Calculated properties

| Formula | Space group | System | Functional | Remark | Result | measured |
|---|---|---|---|---|---|---|
| ordered Sn0.5Ge0.25Si0.25O2 | Pm | +3% (001) biaxial strain | PBEsol | - | hole mass (harmonic mean over directions) 1.744 m_e; energy relative to the unstrained cell 16.99 meV/atom; mean in-plane stress, positive in tension 8.880 GPa | - |
| GaTe | - | 2D form | PW91 | doubtful | hole mass (harmonic mean over directions) 1.999 m_e | - |
| CrSiTe3 | R-3 | - | rev-vdW-DF2 | - | hole mass (harmonic mean over directions) 0.363 m_e; largest spin moment on one atom 3.020 μB | ordered moment = 2.86 μB (layered rhombohedral, single crystal, for Cr, 2 K, dc magnetization) |
| TiSi3O8 | P-4m2 | +1% uniaxial strain along [001] | r2SCAN | doubtful | hole mass (harmonic mean over directions) 1.560 m_e | - |